## β-lithium nitride, compare: structure
RPBE results
volume in RPBE: 9.03 Å³ per atom
formation energy in RPBE: -0.251 eV per atom
experiment: Li3N (P6/mmm): volume = 11.36 Å³/atom (diffraction), formation enthalpy = -0.4265 eV/atom (298 K)

## Y3O4Br (space group Cmcm, #63)
r2SCAN results
energy of formation: -3.63 eV per atom

## MgCd3Cl8 (space group R-3m, #166)
r2SCAN+rVV10 results
calculated least direct gap: 4.30 eV

## LiCuMgCl4 (space group Imma, #74)
r2SCAN+rVV10 results
energy of formation: -1.73 eV per atom

## BaRh (space group Pnma)
r2SCAN results
net moment: 0.00 μB per atom

## orthorhombic PtSi (space group Pnma)
r2SCAN results
volume: 15.1 Å³ per atom
experiment: volume = 14.95 Å³/atom (diffraction)

## Y2Mg2Nb3B12 (space group R-3m), (0001) surface
RPBE results
remark: on (0001), nearest to Mg
barrier to splitting gaseous H2 in RPBE: 0.79 eV
transition-state energy for splitting H2 in RPBE: 0.79 eV
energy of H2's fragments side by side in RPBE: -0.59 eV

## AcGaGe (space group P3m1), (10-11) surface
r2SCAN results
surface energy: 0.80 J/m²

## BaCu4S3 (space group P4/mmm)
r2SCAN results
volume: 17.2 Å³ per atom
experiment: BaCu4S3 (Cmcm): volume = 18.24 Å³/atom (diffraction)

## PtPb2 (space group Fm-3m), (110) surface
PET-MAD results
transition-state energy for splitting H2S by a learned potential, which relaxed the structures: -0.11 eV
adsorption energy of whole H2S by a learned potential, which relaxed the structures: -0.54 eV
energy of H2S's fragments side by side by a learned potential, which relaxed the structures: -0.80 eV

## TlCu3Se2 (space group C2/m, #12)
r2SCAN results
density: 7.78 g/cm³
energy above competing phases: 20 meV/atom
cohesive energy: 3.38 eV/atom

## SiO2: α-quartz with 1 N added and 2 O removed, in charge state +1, structure 2828e4
PBEsol results
energy from the start: -0.04 eV

## ZrO2: monoclinic ZrO2 with 1 C and 2 Si added, and 2 Zr removed, structure 7006e9
PBEsol results
energy from the start: -0.55 eV

## ErNi2Si2 (space group I4/mmm), (103) surface
RPBE results
adsorption energy of whole N2 in RPBE: -0.27 eV

## In2O3: In2O3 with 2 F and 1 H added, in charge state −1, structure 496e74
r2SCAN results
energy from the start: -0.07 eV

## MgGeI4 (space group C2/m, #12)
HSE06+D3 results
volume: 33.2 Å³ per atom